compound & symmetry & observed & method & remark & result \\
\hline
Ti4MoSiB2 & I4/mcm & - & DFT (r2SCAN) & - & density 5.31 g/cm³; energy above competing phases -15 meV/atom; cohesive energy 5.93 eV/atom; states at Fermi level 0.72 per eV per atom \\
ZnAl2Te4 & No. 121 & - & DD-r2SCANH with spin-orbit coupling & - & excess of the least direct gap over the band gap by DD-r2SCANH 0.05 eV \\
Na2PbO(OH)2 & No. 129 & - & r2SCAN+rVV10 & - & net magnetic moment 0.00 μB per atom \\
Ba3NiCmO6 & No. 167 & - & DFT (r2SCAN) & - & formation energy -2.62 eV per atom \\
RbMoF4 & No. 36 & - & DFT (r2SCAN) & - & density 4.05 g/cm³; energy above competing phases 20 meV/atom; cohesive energy 4.43 eV/atom \\
rhombohedral As2Te3 & - & - & DFT (PBE) & - & net magnetic moment 0.00 μB per atom \\
NaTiS2 & No. 166 & - & DFT (r2SCAN) & - & density 3.11 g/cm³; energy above competing phases 40 meV/atom; cohesive energy 4.47 eV/atom \\
MgMn4Te5 & No. 63 & - & r2SCAN+rVV10 & - & formation energy -0.64 eV per atom \\
Co(OH)2 & No. 12 & - & r2SCAN+U & - & calculated band gap 3.17 eV \\
ThCuAl & No. 189 & - & DFT (r2SCAN) & - & density 8.68 g/cm³; cohesive energy 4.84 eV/atom; states at Fermi level 0.736 per eV per atom \\
CoAlBO4 & No. 74 & - & r2SCAN+U & - & net magnetic moment 0.00 μB per atom \\
CsGdZnSe3 & No. 63 & - & DFT (PBE) & - & net magnetic moment 0.00 μB per atom \\
Tl3TaS4 & No. 217 & band gap 2.7 eV (optical absorption edge) & DFT (r2SCAN) & - & calculated band gap 2.88 eV \\
HgGeTeO6 & No. 149 & - & r2SCANh & - & volume 12.3 Å³ per atom \\
KTaN2 & No. 122 & - & r2SCAN+rVV10 & - & density 5.70 g/cm³; cohesive energy 5.84 eV/atom \\
KCuMn3S4 & No. 67 & - & DFT (PBE) & - & calculated least direct gap 0.72 eV \\
Hg2MnI6 & P2/c & - & r2SCAN+U+rVV10 & - & density 5.59 g/cm³; energy above competing phases 28 meV/atom \\
Rb2CuCl4 & No. 64 & - & r2SCAN+rVV10 & - & energy to give off Cl2 2.72 eV per molecule; mass that the first step gives off as Cl2 18.8 % \\
RbSbTe2 & No. 166 & - & DD-r2SCANH with spin-orbit coupling & - & calculated band gap 1.07 eV \\
Cs3Fe2W9O30 & No. 1 & - & r2SCAN+U & - & volume 14.9 Å³ per atom \\
NaGaS2 & No. 33 & - & DFT (PBE) & - & calculated least direct gap 2.64 eV \\
Rb2Co3S4 & Ibam & - & DFT (r2SCAN) & - & calculated least direct gap 1.00 eV \\
Ba2LaSbO6 & No. 225 & - & hybrid DFT (HSE06) & - & net magnetic moment 0.00 μB per atom \\
ZrMnSn & No. 129 & - & DFT (r2SCAN) & - & calculated band gap 0.00 eV \\
BiIn2Te2 & No. 166 & - & r2SCAN+rVV10 & - & density 6.44 g/cm³; energy above competing phases 21 meV/atom; cohesive energy 2.91 eV/atom; states at Fermi level 0.02 per eV per atom \\
kosmochlor (NaCrSi2O6) & - & - & r2SCAN+rVV10 & the magnetic order is undecided & net magnetic moment 0.30 μB per atom \\
LiCoF4 & No. 14 & - & r2SCAN+U & - & formation energy -2.48 eV per atom \\
KMn4P3 & P4/mmm & - & r2SCAN+rVV10 & - & net magnetic moment 0.00 μB per atom \\
BiTeI & No. 156 & - & r2SCAN with spin-orbit coupling & - & spin splitting at the valence edge in r2SCAN 199 meV; Rashba coefficient of the valence edge in r2SCAN 2.02 eV Å; share of the valence edge's spins on one axis in r2SCAN 50 %; overall share of the valence edge's spins on one axis in r2SCAN 50 %; spin splitting at the conduction edge in r2SCAN 255 meV \\
Rb7V2Cl11 & No. 12 & - & r2SCAN+rVV10 & - & formation energy -2.13 eV per atom \\
hexagonal MnNiGa & No. 194 & - & DFT (PBE) & - & density 7.95 g/cm³; energy above competing phases 31 meV/atom; cohesive energy 4.00 eV/atom; states at Fermi level 0.57 per eV per atom \\
ZnBe2MoN4 & I-4 & - & r2SCANh & - & calculated band gap 3.22 eV \\